Calculated properties

Pr3Co13B2 (#191)
functional: DFT-r2SCAN
density: 8.32 g/cm³
energy above competing phases: 84 meV/atom
states at Fermi level: 0.89 per eV per atom

beta-aluminium titanate (#63)
functional: the Bethe-Salpeter equation (on r2SCAN's bands)
binding energy of the lowest singlet exciton by the Bethe-Salpeter equation: 1.323 eV
height of the lowest singlet exciton above the lowest triplet: 287.4 meV
best-polarised oscillator strength of the first bright exciton: 0.4 per nm³
total oscillator strength of the first bright exciton: 0.13 per nm³
separation of the lowest singlet from the first that isn't dark: 26 meV
height of the first bright exciton above the lowest singlet: 26 meV

ScNbNi2Ge2 (R3m)
functional: DFT-r2SCAN
energy of formation: -0.69 eV per atom

Zn2Ge2AsP3 (C2), (101) surface
functional: DFT-r2SCAN
surface energy: 0.88 J/m²

Tm3CrO6 (R-3), (0001) surface
functional: DFT-r2SCAN
surface energy: 1.59 J/m²

Sn2GeSi (#122)
functional: DFT-r2SCAN
density: 5.02 g/cm³
energy above competing phases: 91 meV/atom
cohesive energy: 3.68 eV/atom

ternary skutterudite Rh2Ge3S3 (#148)
functional: DFT-r2SCAN
shear modulus: 77 GPa
Young's modulus: 190 GPa

ZnSnBiSb (#160)
functional: Meep, on r2SCAN+rVV10
wire-grid extinction ratio at 193 nm: 9.4 dB
wire-grid transmittance at 193 nm: 27 %

weberite strontium pyroantimonate
functional: QSGW
calculated band gap: 5.31 eV
lab value: band gap 3.86 eV (powder, UV-vis diffuse reflectance)

LiAcBi (#129)
functional: r2SCAN+rVV10
shear modulus: 28 GPa
Young's modulus: 69 GPa

Nd2CF2 (#164)
functional: BSE on r2SCAN
linear dichroism of the C K edge: 1.40 Mb
depth of the C K edge's first peak under the conduction band by the Bethe-Salpeter equation: -2.4 eV

SnSi3Te4 (#160)
functional: r2SCAN+rVV10
density: 5.39 g/cm³
energy above competing phases: 295 meV/atom
cohesive energy: 3.34 eV/atom

Ca2Ta2O7 (Fd-3m)
functional: DFT-HSE06
remark: without LO-TO splitting
top optical phonon: 921 cm⁻¹

Fe3CoB4 (#6)
functional: r2SCAN+DMFT at 600 K with a fixed double counting
resistivity's change with a tenth of the assumed scattering rate: 23 %
paramagnet's electronic thermal conductivity at 600 K by DMFT: 9.8 W/(m K)

HfSiTe (hafnium silicon telluride) (#129)
functional: vdW-DF-cx
volume: 21.2 Å³ per atom
lab value: volume 21.84 Å³/atom (diffraction)

TiVO4 (Amm2)
functional: r2SCAN+U
bulk modulus: 203 GPa